At the HSE level, Ag substituting for Cd (site 1 of 2) in MgCdZnO3 (Cm) (16.7% Ag) shows a calculated gap between filled and empty levels of 1.247 eV, a net spin moment of the cell of 1 μB and a largest spin moment on one atom of 0.372 μB.

According to GGA-PBEsol, FeCoPtNi (P2/m) has a density of states within about 0.4 eV of the Fermi level of 0.977 states/eV per atom, a spin polarisation near the Fermi level of -48.16 % and a largest spin moment on one atom of 2.848 μB.

At the GFN1-xTB (tight binding) level, SnGe (P63mc) shows a volume of 28.3 Å³/atom.

According to rigid-ion Morse (force field), a SnGeO4(001) slab (P21/c) (slab thickness = 7.4 Å) has a surface energy of 2.16 J/m2.

At the GGA-PBE level, a GeSi2(001) slab (C2/m) (hydrogen-terminated film, 10.1 Å thick) shows a distance between the film's outermost nuclei other than H of 9.794 Å and a shortest distance between two atoms other than H of 2.359 Å.

According to HSE06@PBE, a free-standing 2D crystal of InGaSe2 (C2/m) (number of layers: 1) has an ionization energy of 5.78 eV.

At the optB86b-vdW level, a neutral Ga interstitial in Ga2BiSe4 (P4/nnc) (28-atom cell, from the pure elements) (remark: doubtful: it includes the strain energy of another functional's geometry) shows a formation energy of 0.69 eV.

According to GGA-PBEsol, delafossite AgInO2 (R-3m) has a volume of 14.7 Å³/atom. Measurements on it find a volume of 14.63 Å³/atom (diffraction).

At the LDA level, antimony replacing selenium (Sb(Se)) (site 1 of 3) in Mg4SSe3 (R3m) (1 out of 12) (remark: doubtful: the moment doesn't fit the electron count, so bands are partly filled on this k-mesh) shows a net spin moment of the cell of 0.775 μB and a largest spin moment on one atom of 0.211 μB.

According to GGA-PBEsol, Hf3Rh3SiGe2 (P-6) (remark: doubtful: the cell and its end members may not have kept one structure) has an energy of mixing from HfRhGe and HfRhSi in the P-62m structure of 0.663 meV/atom.

According to PET-OMat-S+D3(BJ) (machine-learned potential), arsenic replacing sulfur (As(S)) (site 2 of 4) in InGa3S4 (P3m1) (1 out of 16) has a substitution energy of 1.80 eV.

According to rev-vdW-DF2, a free-standing 2D crystal of Td-WTe2 (2L) has a density of states within about 0.2 eV of the Fermi level of 0.183 states/eV per atom.